Simulation summary

compound  symmetry  theory  remark  result  lab value
TiSi(210) on an YZn(100) substrate  -  r2SCAN+rVV10  -  work of separation 2.56 J/m²; shortest distance across 2.36 Å; contact potential 0.130 eV  -
Pnma Ca2Ge(001) on F-43m GaAs(111)B  -  r2SCAN+rVV10  -  work of separation 1.64 J/m²; shortest distance across 2.48 Å; interface dipole -1.59 eV  -
Cr₂AlC(101̄0) on a Ti₅Se₄(110) substrate  -  r2SCAN+rVV10  -  work of separation 0.968 J/m²; shortest distance across 2.34 Å; contact potential 0.822 eV  -
P21/m Ir4Si5(001) on R32 Ni3Se2(10-11)  -  r2SCAN+rVV10  -  work of separation 2.00 J/m²; shortest distance across 2.22 Å; contact potential -0.275 eV  -
TaRuSb(100) on a KMnF₃(100) substrate  -  r2SCAN+rVV10  -  work of separation 0.769 J/m²; shortest distance across 2.28 Å; interface dipole 0.140 eV  -
P4/nmm NdOCl(001) on Fd-3m Si(110), fit 2  -  r2SCAN+rVV10  -  work of separation 0.185 J/m²; shortest distance across 3.23 Å; interface dipole -0.216 eV  -
CaO(100)/YCuS₂(001) heterojunction  -  r2SCAN+rVV10 with HSE06 band edges  -  valence offset (film less substrate) -0.305 eV; conduction offset (film less substrate) 2.36 eV  -
Ba₃V₂O₈(0001)/ScAl₃N₄(010) [wurtzite (11-20)] heterojunction  -  r2SCAN+rVV10 with HSE06 band edges  -  valence offset (film less substrate) -1.68 eV; conduction offset (film less substrate) -1.38 eV  -
Al₀.₁₈₇₅In₀.₈₁₂₅P/Al₀.₃₁₂₅In₀.₆₈₇₅As interface, (110) orientation, at the in-plane lattice constant of InP  -  HSE06+SOC  -  electron barrier from the first layer into the second -0.165 eV; hole barrier from the first layer into the second -0.425 eV; computed first layer's gap 1.61 eV; computed second layer's gap 1.02 eV  -
Ga(010) on KCl(001) (rock salt structure)  -  r2SCAN+rVV10 with HSE06 band edges  -  electron barrier 3.73 eV  -
Au(001) on Sc2Si2O7(110) (thortveitite structure)  -  r2SCAN+rVV10 with HSE06 band edges  -  electron barrier 2.51 eV  -
Nb(110) on NaF(001) (rock salt structure)  -  r2SCAN+rVV10  this method failed a lab check: a work of adhesion's change between two substrates  work of separation 0.410 J/m²; work of adhesion (at most twice the metal's surface energy) 0.408 J/m²; contact angle 147 degrees  -
SiGe(110) on an Ar(111) substrate, fit 2  -  r2SCAN+rVV10  -  work of separation 0.0700 J/m²; shortest distance across 3.67 Å; interface dipole 0.513 eV  -
GaP(110)/BAs(110) heterojunction  -  r2SCAN+rVV10 with HSE06 band edges  -  valence offset (film less substrate) -0.736 eV; conduction offset (film less substrate) -0.277 eV  -
orthorhombic HfMnGe  No. 62  r2SCAN  -  density 10.27 g/cm³; energy above competing phases 9 meV/atom; cohesive energy 5.11 eV/atom; states at Fermi level 0.26 per eV per atom  -
cubic CdS(110)/CdSnAs₂(100) heterojunction, fit 2  -  r2SCAN+rVV10 with HSE06 band edges  -  valence offset (film less substrate) -1.07 eV; conduction offset (film less substrate) 0.844 eV  -
tetragonal Hf₄Pd  No. 139  r2SCAN  -  bulk modulus 117 GPa  -
BaMg₂As₂(101̄1)/CuScS₂(112̄0) heterojunction  -  r2SCAN+rVV10 with HSE06 band edges  -  valence offset (film less substrate) 0.354 eV; conduction offset (film less substrate) 0.0787 eV  -
MgMn2O4  I41/amd  r2SCAN+rVV10  -  shear modulus 58 GPa; Young's modulus 155 GPa  -
YF₃(010) covered by TaB₂(101̄1)  -  r2SCAN+rVV10 with HSE06 band edges  this method failed a lab check: a barrier's change between two metals on one substrate  electron barrier 2.87 eV; hole barrier 7.44 eV  -
V₃B₂(100) on a BeAl₂O₄(100) substrate  -  r2SCAN+rVV10  this method failed a lab check: work of separation  work of separation 3.34 J/m²  -
cubic C(110) covered by Zr(0001), fit 4  -  r2SCAN+rVV10 with HSE06 band edges  this method failed a lab check: a barrier's change between two metals on one substrate  electron barrier 4.43 eV; hole barrier 0.875 eV  Zr on C (diamond): Schottky barrier for holes = 0.7 eV (single crystal, (100) face, p-type, clean surface, 2 A Zr, UPS)
Pm-3m Sc3InN(110) on P21/c As2Se3(010)  -  r2SCAN+rVV10 with HSE06 band edges  this method failed a lab check: a barrier's change between two metals on one substrate  electron barrier 1.64 eV; hole barrier 0.324 eV  -
orthorhombic Hf₂ZnN  No. 63  r2SCAN  -  magnetic moment 0.00 μB/atom  -
ZrSi₂ deposited on AlSb(110)  -  r2SCAN with HSE06 band edges  this method failed a lab check: a barrier's change between two contacts on one III–V crystal; this method failed a lab check: a barrier's change between two nitrides or other such compounds on Si or Ge  electron barrier 0.787 eV; hole barrier 0.784 eV  -
monoclinic SrPd₂Bi₂  No. 11  r2SCAN+rVV10  -  formation energy -0.64 eV/atom  -
orthorhombic CdP₂  -  HSE06  -  computed least direct gap 2.46 eV; computed band gap with spin-orbit coupling 2.10 eV  CdP2 (P43212): band gap = 2.02 eV (single crystal, 293 K); CdP2 (phase not stated): band gap = 1.93 eV (approximate)
RbHgF₃(110) covered by LaMg₂(110)  -  r2SCAN+rVV10 with HSE06 band edges  this method failed a lab check: a barrier's change between two metals on one substrate  electron barrier 0.00380 eV; hole barrier 2.22 eV  -
Ag(111)–1L WSSe (S side down) interface  -  r2SCAN+rVV10  -  unrelaxed work of separation 0.647 J/m²; spacing 2.75 Å; work function of the contact 4.63 eV; change of vacuum level on adding the sheet -0.926 eV  -
MgI2 on ZrNI  -  r2SCAN+rVV10 with HSE06 band edges  this method failed a lab check: barrier for holes  hole barrier from the lower sheet into the upper 1.39 eV  -
hexagonal ZnS(0001)A [4H polytype]/Xe(111) heterojunction  -  r2SCAN+rVV10 with HSE06 band edges  -  valence offset (film less substrate) 1.20 eV; conduction offset (film less substrate) -2.33 eV  -
R-3m PdCoO2(0001) on R3m InGaZnO4(11-20)  -  r2SCAN+rVV10  this method failed a lab check: work of separation  work of separation 2.55 J/m²  -